We ran DFT-PBEsol on L12 Ir3Ta and found that its density of states N(E) averaged over approximately E_F ± 0.2 eV is 0.357 states/eV per atom and its average electron speed at the Fermi level is 6.164 10⁵ m/s.

When KLaTi2O6 (Amm2) (+2% uniaxial strain along [001]) is calculated with hybrid DFT (HSE06), the calculated band gap E_g is 3.73 eV.

We ran HSEsol on ordered Hf0.75Zr0.25O2 (Pmm2) and found that its calculated lowest direct bandgap is 6.147 eV.

When PSbZn3 (Pmm2) (-2.4% biaxial strain in the (001) plane) is calculated with MACE-MPA-0 (machine-learned potential), the energy relative to the unstrained structure is 4.202 meV atom⁻¹ and the mean biaxial stress (tension positive) is -1.292 GPa.

When Al9Ni3Tm2 (Cmcm) is calculated with DFT-PBE, the formation energy per atom is -0.55 eV per atom.

When CuGaSSe (Cc) is calculated with PET-OMat-S (machine-learned potential), the compression modulus is 67 GPa.

When Bi2S3 (bismuth sulfide) (R-3m) (+0.75% biaxial strain in the (0001) plane) is calculated with r2SCAN+D3(BJ), the frequency of the lowest Γ-point optical mode (negative values denote imaginary frequencies) is 40.85 cm-1.

When AgSe (Cccm) is calculated with DFT (LDA), the volume is 24.0 Å³/atom.

When GaInO3 (R32) is calculated with DFT-PBEsol, the volume is 11.2 Å³/atom. When GaInO3 (P63/mmc) is measured, the volume is 11.42 Å³/atom (diffraction).

When CdIMgP (P3m1) is calculated with PBE+D3(BJ), the calculated band gap E_g is 0.46 eV.

When CdMnO2 (C2/m) is calculated with DFT-PBE, the calculated band gap E_g is 0.00 eV.

When ordered AlP0.8As0.2 (I-4) is calculated with GFN1-xTB (tight binding), the compression modulus is 70 GPa.

When C4Hf3Nb3 (P3m1) (at 2.5 GPa) is calculated with DFT-PBEsol, the density of states N(E) averaged over approximately E_F ± 0.2 eV is 0.493 states/eV per atom.

We ran DFT-PBE on AgIn (P4mm) (started as Cmm2) and found that its mass density is 8.535 g/cm3, its mean distance to the closest neighbouring atom is 3.032 Å, its cell parameter a is 3.137 Å, its cell parameter along the c axis is 13.21 Å and its minimum pair distance r_min around Ag sites is 2.927 Å.

When AgS2V (C2/m) is calculated with MACE-MPA-0 (machine-learned potential), the volume is 17.4 Å³/atom.

When AgC4Cs4Rh (P-3m1) is calculated with DFT-PBE, the calculated lowest direct bandgap is 1.037 eV.